DFT results

Cs6PdSn2 in R-3m
functional: r2SCAN
density: 4.27 g/cm³
cohesive energy: 1.77 eV/atom
states at Fermi level: 0.227 per eV per atom

Tl<sub>2</sub>HgSnSe<sub>4</sub> in I-42m
functional: HSE06
calculated least direct gap: 1.26 eV
calculated band gap with spin-orbit coupling: 1.05 eV
experiment: band gap 1.26 eV

Ti<sub>3</sub>IrN in Cmcm, (130) facet
functional: PBEsol
work function: 4.23 eV

MgGaAlO4 in P4122
functional: r2SCAN
bulk modulus: 206 GPa

V<sub>36</sub>CrRh<sub>17</sub>C<sub>18</sub> in P-6m2, no spin
functional: r2SCAN
density: 7.84 g/cm³
cohesive energy: 6.10 eV/atom
states at Fermi level: 0.753 per eV per atom

Ni3CoO6 in R-3, (10-17) surface
functional: r2SCAN
surface energy: 1.46 J/m²

YSc<sub>2</sub>Si<sub>4</sub> in Immm
functional: r2SCAN
density: 3.75 g/cm³
energy above competing phases: 1 meV/atom
cohesive energy: 5.18 eV/atom
states at Fermi level: 0.28 per eV per atom

SrMo2O4 in I41/amd
functional: r²SCAN+U
bulk modulus: 133 GPa

RuZn<sub>4</sub> in I4/m
functional: r2SCAN
remark: the magnetic order is undecided
largest atomic moment: 0.16 μB
magnetisation: 0.02 T
size of the spin polarisation at Fermi level: 44 %
lead of parallel spins over the best other order: 4 meV per magnetic atom

Li2SiS3 in Cmc21
functional: HSE06
net moment: 0.00 μB per atom

Bi<sub>14</sub>WO<sub>24</sub> in P1
functional: HSE06
calculated least direct gap: 3.85 eV

AcN in P6<sub>3</sub>mc
functional: r2SCAN
shear modulus: 18 GPa
Young's modulus: 50 GPa